HfGd₂O₅ (Cmcm, no. 63)
functional: Boltzmann equation in the hybrid HSE06
wave-like tunneling fraction of κ_L at 300 K from the Boltzmann transport equation with HSE06: 3.47 %
HSE06 mean relative line width of the phonon modes at 300 K from the Peierls-Boltzmann equation: 1.84 %

Nb₃ScO₆ (P6̄2m, no. 189)
functional: r²SCANh
net magnetic moment μ: 0.0 Bohr magnetons per atom

InNb₅TaSb (Pmm2, no. 25)
functional: r2SCAN
bulk resistivity at room temperature: 150 μΩ cm

Al₅Ba₂RbSi₃O₁₆ (P1, no. 1)
functional: HSE06
theoretical energy gap: 6.1 eV

Ba₂OTe (P4/nmm, no. 129)
functional: r²SCAN+rVV10
net magnetic moment μ: 0.0 Bohr magnetons per atom

W₄Ta₅B₂ (Cmmm, no. 65)
functional: r2SCAN
V/N: 15 A^3/atom

RuTcVNb (F4̄3m, no. 216)
functional: PBEsol
V/N: 14 A^3/atom

TiPb₂O₄ (P4₂/mbc, no. 135)
functional: r²SCANh, of the electrons alone, at long wavelengths
double refraction: 0.047
RI: 2.335

Ca2Pd2Zn (Immm), spin-orbit: if heavy
functional: r2SCAN
300 K resistivity of 8-nm-wide square nanowires from r2SCAN, corrected for spin-orbit interaction where applicable: 14.1 μΩ cm

Ca₂OCl₂ (P2₁/c, no. 14)
functional: G0W0@r²SCAN
theoretical minimum direct band gap (G0W0+SOC): 6.81 eV
theoretical ΔE_g (direct minus fundamental, SOC-corrected G0W0): 0.06 eV

Li₄C₄As (P2₁/m, no. 11)
functional: PBEsol
E_f: -0.3 eV per atom

GeSiB5 (C2)
functional: r²SCAN+rVV10
V/N: 11 A^3/atom

TaVO5 (P4/n)
functional: r²SCAN+rVV10
bulk modulus K: 61 GPa

Ti₂Y₂O₇ (P2₁, no. 4)
functional: r2SCAN
E_f: -3.7 eV per atom
expt.: Ti2Y2O7 (Fd-3m): formation enthalpy = -3870 kJ/mol, or -3.65 eV/atom (powder, 298.15 K, oxide melt solution calorimetry)

ordered Ba₀.₅Ca₀.₅N₂ (C2/m, no. 12)
functional: LDA
shear modulus G: 36 GPa
Young's modulus E: 96 GPa

HgBa₂Se₃ (Pnma, no. 62), temperature: 300
functional: r²SCAN+rVV10
κ_L along c at 300 K (r2SCAN-BTE): 0.76 W/(m K)

Fe2RuTe3Se3 (Pmn21)
functional: r²SCAN+rVV10
density: 7.97 g/cm3
formation energy ΔE_cp relative to the most competing phases: 71 meV atom⁻¹
cohesion energy: 3.85 eV per atom

Ti₄Al₃Cs₄BO₁₆ (I4̄2m, no. 121), (110) facet
functional: r2SCAN
surface formation energy: 0.9 J m⁻²

ordered Cd₀.₅Zn₀.₅I₂ (I4₁cd, no. 110)
functional: r²SCAN+rVV10
net magnetic moment μ: 0.0 Bohr magnetons per atom

AlS (P2/m, no. 10)
functional: r2SCAN
density: 2.07 g/cm3
formation energy ΔE_cp relative to the most competing phases: 40 meV atom⁻¹
cohesion energy: 4.27 eV per atom

Zn₂SiO₄ (Pmn2₁, no. 31)
functional: r2SCAN
net magnetic moment μ: 0.0 Bohr magnetons per atom

InSbTe₃ (R3m, no. 160)
functional: r²SCAN+rVV10
density: 5.81 g/cm3
formation energy ΔE_cp relative to the most competing phases: 42 meV atom⁻¹
cohesion energy: 2.82 eV per atom

CePd6O8 (Immm)
functional: r2SCAN
V/N: 13 A^3/atom

CuP₂ (P2₁/c, no. 14), temperature: 300
functional: Boltzmann equation in r²SCAN
average lattice thermal conductivity at 300 K from the Boltzmann transport equation with r2SCAN: 2.85 W/(m K)
r2SCAN BTE phonon thermal conductivity κ_ph in the direction of poorest heat conduction at 300 K: 2.54 W/(m K)
κ_L anisotropy (max/min) at 300 K from the r²SCAN phonon BTE: 1.34
average frequency-normalised phonon linewidth at 300 K (Boltzmann transport, r2SCAN): 3.30 %
off-diagonal fraction κ_OD/κ_L at 300 K (BTE, r2SCAN): 6.00 %
expt.: thermal conductivity = 4.66 W/(m K) (single crystal, in the basal plane, 300 K, less the electrons' part, steady-state comparative method)

TaLiO₃ (Pnma, no. 62)
functional: r²SCANh
remark: without LO-TO splitting
ω_max(Γ): 844 cm⁻¹

LiNbO3-type ZnTiO3 (R3c)
functional: r²SCAN+U
V/N: 10 A^3/atom

Be₃Zn₂Si₅N₁₀ (Pna2₁, no. 33)
functional: HSE06
E_f: -1.1 eV per atom

P₄S₆ (P2₁/c, no. 14), (100) facet
functional: r²SCAN+rVV10
surface formation energy: 0.1 J m⁻²

GaBaO₃ (Cmcm, no. 63)
functional: r2SCAN
theoretical energy gap: 0.5 eV

GaLiAs₄ (P4₁, no. 76)
functional: r²SCANh
net magnetic moment μ: 0.0 Bohr magnetons per atom

TaKO₃ (Pm3̄m, no. 221)
functional: r2SCAN
optical dielectric constant calculated with r2SCAN: 4.91
expt.: electronic permittivity = 4.3 (single crystal, infrared reflectivity)

ordered Hg₀.₅Zn₀.₅S (I4̄2d, no. 122), (100) facet
functional: r2SCAN
surface formation energy: 0.5 J m⁻²